r2SCAN predicts that the barium titanium phosphide BaTiP2 (#129) has a density of states within about 0.4 eV of the Fermi energy of 0.126 states/eV per atom.

LDA predicts that In substituting for Ir (In_Ir) in intermetallic Sc2IrAg (#123) (site fraction 1/8) has a density of states within about 0.4 eV of the Fermi energy of 0.682 states/eV per atom.

HSE06 predicts that Zn substituting for Co (Zn_Co) in intermetallic Sc3Co2Pd (#123) (site fraction 1/8) (remark: doubtful) has a total spin moment m_s of the cell of 4.439 Bohr magnetons.

r2SCAN predicts that a neutral Mg self-interstitial (Mg_i) in intermetallic Mg4Co (#87) (60-atom supercell) has a maximum host-atom displacement Δr_max of 2.555 angstrom.

r2SCAN+SOC gives a neutral Ga vacancy in Sr3TaGa2O9 (P-3m1) (30-atom cell, from the pure elements) a defect formation enthalpy ΔH_f of 10.91 eV.

r2SCAN gives the (001) face of hafnium chromium nitride Hf2CrN3 (#71) (18.4 Å thick film) a mean NN distance of 2.155 angstrom, a vertical distance between the film's topmost and bottommost nuclei of 17.10 angstrom and a minimum distance between any two atoms of 2.031 angstrom.

LDA gives a neutral vacant Ni site (Va_Ni) in intermetallic Mo3Ni (#223) (32-atom supercell) a density of states within about 0.4 eV of the Fermi energy of 1.085 states/eV per atom.

HISS gives Cd substituting for Hg in HgP2 (Pna21) (25% Cd) a theoretical largest energy gap near the Fermi level of 2.264 eV and a theoretical electronic gap between occupied and empty levels of 2.264 eV.

HSE06 predicts that LiAg2PSe4 (#121) has an onset energy of strong light absorption (abs. coeff. 10/μm) of 2.819 eV, a R(589 nm) of 21.14 %, an index of refraction at 589 nm of 2.699, an Im(ñ) at 589 nm of 0.079, an index of refraction at 193 nm of 2.239 and an Im(ñ) at 193 nm of 1.316.

r2SCAN+SOC gives intermetallic SrAu2Al2 (#129) a density of states within about 0.4 eV of the Fermi energy of 0.443 states/eV per atom.

r2SCAN gives La2AgP2O (#12) a conduction-band effective mass of 0.35 m_e.

HSE06 gives Te substituting for Sb (Te_Sb) (site 4 of 4) in In3Al3As2Sb4 (#8) (doped with 6.25% tellurium) a theoretical largest energy gap near the Fermi level of 0.496 eV and a theoretical electronic gap between occupied and empty levels of 0.000 eV.

AM05 predicts that As substituting for O (As_O) (site 2 of 2) in behoite (BeH2O2) (site fraction 1/16) has a total spin moment m_s of the cell of 1 Bohr magnetons.

HSE06 predicts that As substituting for O (4-fold site) in orthorhombic LaYO3 (Pnma) (1 in 24) has a theoretical largest energy gap near the Fermi level of 2.723 eV, a theoretical electronic gap between occupied and empty levels of 1.188 eV, a total spin moment m_s of the cell of 1 Bohr magnetons and a maximum site-projected spin moment of 0.491 Bohr magnetons.

r2SCAN predicts that a neutral Mn antisite on the Y site in cubic Co4MnY (F-43m, cubic) (24-atom cell, from the pure elements) has a defect formation enthalpy ΔH_f of 0.36 eV.

LDA predicts that a neutral vacant O site (Va_O) (3-fold site) in Hf2ZrGeO8 (#121) (relative to the pure elements, supercell of 24 atoms) (remark: doubtful: it includes the strain energy of another functional's geometry) has a defect formation enthalpy ΔH_f of 6.99 eV.

HSE06 gives a neutral vacant Se site (Va_Se) in La2AsSe (#59) (32-atom supercell) a density of states within about 0.4 eV of the Fermi energy of 0.343 states/eV per atom.

PBEsol0 predicts that the sodium molybdenum thallium fluoride NaMoTl2F6 (#225) has a theoretical largest energy gap near the Fermi level of 3.351 eV, a theoretical electronic gap between occupied and empty levels of 3.351 eV and a maximum site-projected spin moment of 1.959 Bohr magnetons.

PBEsol gives intermetallic Ta2Pd4Au3(100) surface (#12) (8.4 Å thick film) a surface energy σ of 2.52 J m-2.

MACE-MPA-0 (machine-learned potential) gives the sodium sulfide NaS (#139) a volume per atom of 28.5 Å³ per atom. When NaS (R-3m) is measured, the volume is 26.23 Å³/atom (diffraction).

PBEsol gives a neutral vacant Zn site (Va_Zn) (site 1 of 6) in Zn6SSe2Te3 (#156) (relative to the pure elements, supercell of 36 atoms) a defect formation enthalpy ΔH_f of 2.01 eV.

PBEsol predicts that Cd substituting for vanadium (Cd_V) in zircon LuVO4 (site fraction 1/6) (remark: doubtful) has a ΔE_sub of 11.97 eV.

r2SCAN predicts that Y6Cu6TeSe2 (#189) has a formation enthalpy of -0.89 eV atom⁻¹.

HSE06 predicts that a neutral vacant Ag site (Va_Ag) in intermetallic AgCu7 (#65) (32-atom supercell) has a density of states within about 0.4 eV of the Fermi energy of 0.229 states/eV per atom.